Computed values

According to PET-OMat-S (machine-learned potential), MoO12W3 in Pmm2, No. 25 ((001) in-plane biaxial strain of -1.5%) has a cell volume per atom of 14.1 Å3/atom.
According to MACE-MPA-0 (machine-learned potential), tetragonal lanthanum oxide fluoride (-1.2% strain applied along the [110] axis) has a cell volume per atom of 16.3 Å3/atom. When unstrained LaOF (P4/nmm) is measured, the volume is 16.32 Å³/atom (diffraction).
According to PBEsol, HfN5Nb2Zr2 in Cm, No. 8 has a cell volume per atom of 11.2 Å3/atom.
At the r²SCAN level, Hf2ZrGeO8 in Pmm2 shows a cell volume per atom of 10.9 Å3/atom.